Computed values

According to AM05, YTi2Si2Sb (P4mm) (under 2 GPa pressure) has an average volume per atom of 19 Å³/atom.

According to r²SCAN, MgCdZn2S4 (P3m1) (P3m1 order with 40% unlike pairs) has an average volume per atom of 22 Å³/atom.

At the GGA-PBEsol level, TiMnSi2 (P21) (ε_[001] = +1%, uniaxial) shows a total magnetic moment per atom of 0.1 μB per atom.

According to GGA-PBEsol, LaYSc2O6 (P-3m1) (+1.8% shear strain between [11-20] and [0001]) has a CBM effective mass of 0.94 m₀.

According to GGA-PBEsol, K2ClBr (C2/m) (under +4.5% shear between [100] and [010]) has a CBM effective mass of 0.40 m₀.

At the GGA-PBEsol level, K2BiPb3 (R-3m) shows a formation energy from the elements of -0.2 eV/atom.

According to PET-MAD-S 1.6 (machine-learned potential), Y3AlN4 (I4/mmm) (50% unlike-species pairs, Immm ordering) has an energy per atom referenced to the Cmmm atomic arrangement of -2.108 meV per atom.

At the GGA-PBEsol level, SnSi2O6 (C2/c) (+1% biaxial strain in the (100) plane, other dimensions held) shows a low-frequency dielectric constant of 7.

According to GGA-PBE, InSc2N3 (Immm) (remark: without LO-TO splitting) has a highest-frequency Γ mode without LO–TO splitting of 532 cm-1.

At the GGA-PBEsol level, InGaAs2 (P3m1) (-0.75% (11-20) biaxial strain) shows a lowest optical phonon frequency at Γ (imaginary shown as negative) of 41.93 cm-1.

At the GGA-PBE level, MgLuIn3Tl3 (P-4m2) shows an electronic density of states near the Fermi level (within about 0.2 eV) of 0.536 states/eV per atom.

According to GGA-PBEsol, W3Mn3B4 (Amm2) (ε_[001] = +3%, uniaxial) has an average volume per atom of 10 Å³/atom.

At the MACE-MPA-0+D3(BJ) (machine-learned potential) level, zinc-blende aluminum nitride (+1% (111) biaxial strain) (remark: without LO-TO splitting) shows a highest-frequency Γ mode without LO–TO splitting of 628 cm-1. When AlN (F-43m) is measured, the highest zone-centre phonon is 646 cm⁻¹ (film, infrared spectroscopic ellipsometry).

According to GFN1-xTB (tight binding), Ga2AlP3 (P3m1) (ε_[1-100] = +2.4%, uniaxial) has an average volume per atom of 22 Å³/atom.

At the GGA-PBEsol level, MoNi (R-3m) shows an average volume per atom of 13 Å³/atom.

At the GGA-PBE level, rock-salt lithium fluoride (under 7.5 GPa pressure) shows an average volume per atom of 8 Å³/atom. Experimentally, LiF (Fm-3m) at ambient pressure has a volume of 8.17 Å³/atom (diffraction).